Simulation summary

PET-OMat-S (machine-learned potential) gives HfZrNbSe6 (P3m1) (remark: doubtful: it relaxed to a cell whose proportions differ from the given one's by over 8%) an average volume per atom of 23.3 Å^3/atom.

PET-OMAD-S (machine-learned potential) predicts that V7Rh (Im-3m) has a frequency of the lowest Γ-point optical mode (negative values denote imaginary frequencies) of 172.9 1/cm.

rVV10 gives C3H8ClNO4 (P2_1/c) an average volume per atom of 9.0 Å^3/atom. Experiment gives it a volume of 9.71 Å³/atom (293 K, diffraction).

HSE06 gives Cu4O3 (I4_1/amd) (ε_biax = -2.4% in the (110) plane, all other strains zero) (remark: doubtful) a computed E_gap of 1.89 eV. Measurements on Cu4O3 (I41/amd) find a band gap of 1.34 eV (film, UV-visible transmission).

r²SCAN gives ScGa2AlN4 (Pm) (at 2 gigapascals) a maximum distance from Ga to its first-shell neighbors of 2.000 Å and a dilatation ΔV/V of -1.075 %.

SevenNet-0 (machine-learned potential) gives Na3Mn2BiO6 (C2) an average volume per atom of 12.7 Å^3/atom.

PET-MAD-S 1.6 (machine-learned potential) predicts that InGa3PSb3 (Amm2) has an average volume per atom of 28.0 Å^3/atom.

HSE06 predicts that Hg4Ag (I4/m) has a density of states within about 0.2 eV of the Fermi energy of 0.234 states/eV per atom.